Simulation summary

Cu5Sn (No. 65), at 12 GPa / DFT (PBEsol) / calculated band gap 0.00 eV [experiment: Cu5Sn (phase not stated) at ambient pressure: band gap 0 eV (metallic, no gap)]
Ga4N3P (No. 38) / DFT (PBEsol) / shear modulus (Hill average) 77.35 GPa / Young's modulus (Hill average) 196.3 GPa / Poisson's ratio (Hill average) 0.269 / Vickers hardness (empirical estimate) 11.68 GPa / longitudinal speed of sound in a polycrystal 6.695 km/s / transverse speed of sound in a polycrystal 3.765 km/s
MgHgCdS3 (P3m1) / PBE0@PBE / calculated band gap 2.38 eV
Ba2N2Zn (No. 139) / r2SCAN meta-GGA (remark: doubtful) / energy of formation -0.64 eV per atom
Mn2Ga2S5 (P63/mmc) / r²SCAN+rVV10 (remark: not the ground state) / volume 20.0 Å³ per atom
C32H34N2O2Se2 (No. 2) / r²SCAN+rVV10 / hole mass (harmonic mean over directions) 4.122 m_e
Al3As3Ga4Sb4 (No. 160) / r2SCAN meta-GGA / density 4.826 g/cm³ / mean distance to the nearest neighbour 2.542 Å / lattice constant a 4.210 Å / lattice constant c 72.08 Å / mean distance from the Sb site to its 4 nearest neighbours 2.621 Å
C20H12F2N4O4 (No. 15), +1.5% biaxial strain in the (100) plane, other dimensions held / rVV10 / energy relative to the unstrained cell 0.477 meV/atom / mean in-plane stress, positive in tension 0.487 GPa
Ge4Lu3Sc (No. 8), -1% biaxial strain in the (010) plane / r2SCAN meta-GGA / longest distance from Ge to its first shell of neighbours 3.119 Å / strain normal to the (010) plane 0.602 %
In (I4/mmm), +3% uniaxial strain along [001] / SCAN / density of states within about 0.2 eV of the Fermi level 0.409 states/eV per atom / mean Fermi velocity 16.21 10⁵ m/s
tetragonal IrTi, -1.6% uniaxial strain along [001] / HSE06 hybrid DFT / volume 14.7 Å³ per atom [experiment: unstrained IrTi (P4/mmm): volume 15.21 Å³/atom (diffraction)]
Cd5Mg2Te7 (No. 160) / HSE12s / calculated smallest direct gap 1.902 eV
AsO8SbSc2 (No. 65) / r2SCAN meta-GGA / density 5.106 g/cm³ / mean distance to the nearest neighbour 1.907 Å / lattice constant a 6.503 Å / lattice constant b 6.801 Å / lattice constant c 6.097 Å / mean distance from the As site to its 6 nearest neighbours 1.866 Å
AuCe2CuO2S2 (No. 11) / DFT (PBEsol) / volume 16.1 Å³ per atom
Ti3Ga3Al2 (Pmmm) / DFT (PBEsol) / elastic Debye temperature 499.9 K
Bi2CdGa (No. 225) / DFT-LDA / lowest optical phonon at the zone centre (negative if imaginary) 64.34 cm⁻¹
FePt3 (No. 139), +0.75% biaxial strain in the (001) plane / HSE12s / net moment 1.25 μB per atom [experiment: unstrained FePt3 (disordered fcc, Fm-3m): saturation moment per atom 1 μB (disordered by cold working, low temperature)]
As3BiRu2 (No. 6) / MVS / median energy of the optical transitions 3.047 eV
Y2TaCo2 (Immm), -3% biaxial strain in the (001) plane / SevenNet-0 (machine-learned potential) / energy relative to the unstrained cell 17.24 meV/atom / mean in-plane stress, positive in tension -4.996 GPa
Hf2PtNiSi2 (R3m) / LAK / volume 17.6 Å³ per atom
ClGaS (No. 38), -0.75% biaxial strain in the (001) plane / rev-vdW-DF2 / volume 25.7 Å³ per atom
pyrite-type SnO2 (Pa-3) / RPA@r²SCAN / energy of formation -1.84 eV per atom [experiment: SnO2 (rutile, P42/mnm): formation enthalpy -138.8 kcal/mol, or -2.006 eV/atom]
Se3TeTiV (No. 6) / rev-vdW-DF2 / net moment 0.19 μB per atom
CoCu2GeTe4 (No. 121) / r2SCAN meta-GGA (remark: not the ground state) / volume 26.5 Å³ per atom